Calculated properties

WMoN (I4_1md, tetragonal), boron-on-nitrogen substitution (B_{N}), with 25% boron by r2SCAN+SOC => density of states N(E) averaged over approximately E_F ± 0.4 eV 0.467 states/eV per atom
AuAl (P2_1/m, monoclinic), (010) surface, 8.7 Å thin film by DFT-PBEsol => density of states N(E) averaged over approximately E_F ± 0.4 eV 0.326 states/eV per atom
AlPS2Se2 (P-4, tetragonal), neutral phosphorus vacancy (V_{P}), 24-atom host supercell, chemical potentials taken from the elemental phases by r2SCAN+rVV10 (remark: doubtful: it includes the strain energy of another functional's geometry) => E_f 4.5 eV
Zn3Si2GeP6 (P31m, trigonal) by TPSS (remark: doubtful: it includes the strain energy of another functional's geometry) => formation enthalpy -0.1 eV per atom
BiSbSeTe2 (C2/m) by PBE+D3 (remark: doubtful: it includes the strain energy of another functional's geometry) => formation enthalpy -0.2 eV per atom
YAlO3 (Pnma), (100) surface, 8.0 Å film by DFT-PBEsol => specific surface energy 1.6 J m⁻²
corundum-type In2O3 (R-3c), (0001) surface, 9.8 Å film by DFT-PBE => ionisation energy 6.4 eV [observed: In2O3 (Ia-3): ionisation energy = 8.15 eV]
In2Ga2S2TeSe (P31m) by DFT (LDA) (remark: doubtful: it includes the strain energy of another functional's geometry) => formation enthalpy -0.5 eV per atom
CdSnSbBi (R3m, rhombohedral) by PET-MAD-S 1.6 (machine-learned potential) => incompressibility 36 GPa
CaPd2As2 (I4/mmm, tetragonal) by DFT (LDA) (remark: doubtful: it includes the strain energy of another functional's geometry) => formation enthalpy -0.8 eV per atom
NbMo3S8 (Imm2, orthorhombic) by PBE+D3(BJ) => lattice parameter a 3.192 Å, lattice parameter b 23.85 Å, c 5.531 Å
B3Al3P5As (Pmm2, orthorhombic), neutral phosphorus vacancy (V_{P}) (site 2 of 3), 24-atom host supercell, chemical potentials taken from the elemental phases by DFT-r2SCAN (remark: doubtful: it includes the strain energy of another functional's geometry) => E_f 3.3 eV
GeSiO4 (P21/c), (001) surface, 7.1 Å film by HSE06@PBE => calculated smallest direct gap 4.865 eV
InGaPAs (R3m, rhombohedral), (11-20) surface, 4.1 Å thin film by DFT-PBE => E_vac − E_CBM 3.6 eV
orthorhombic lanthanum orthotantalate, neutral oxygen vacancy (V_{O}) (site 2 of 4), 24-atom host supercell, chemical potentials taken from the elemental phases by DFT-PBEsol => E_f 6.5 eV
2H-tungsten(IV) sulfide, arsenic-on-sulfur substitution (As_{S}), sublattice concentration 1/16 by DFT (LDA) (remark: doubtful: it includes the strain energy of another functional's geometry) => energy of substitution 2.4 eV
In4AlGaPAs5 (Cm, monoclinic) by DFT-PBE => cell volume per atom 27 Å3/atom
GaAlP2 (Cm), Ni substituting for Al (site 1 of 2), under +0.8% of biaxial strain in the (001) plane ({311} on the underlying cubic axes), 12.5% Ni by DFT-PBEsol (remark: doubtful: the moment doesn't fit the electron count, so bands are partly filled on this k-mesh) => net magnetic moment of the simulation cell (spin only) 1.97 μB, highest spin moment of any atom 0.774 μB
SnScSbTe4, sheet by DFT (LDA) (remark: doubtful) => ionisation energy 4.5 eV
In4GaSb5 (R3m, rhombohedral) by PET-OMAD-S (machine-learned potential) => incompressibility 42 GPa
TiAl (titanium monoaluminide) (P-3m1, trigonal), (10-10) surface, 5.1 Å thin film by DFT (LDA) (remark: doubtful: it includes the strain energy of another functional's geometry) => specific surface energy 1.6 J m⁻²
2H-WSSe (P63mc), sheet, 2 layers by PBE0@PBE => calculated energy gap 2.2 eV [observed: WSSe (P3m1): optical gap = 1.89 eV (film, 1 layer, 4 K, reflectance contrast and photoluminescence)]
matlockite-type BaFCl (P4/nmm) by DFT-PBE => lattice parameter a 4.443 Å, c 7.346 Å [observed: a = 4.391 Å (PbFCl type)]
InScZnO4 (R3m), (11-20) surface, 8.5 Å film by DFT-PBE => ionisation energy 5.1 eV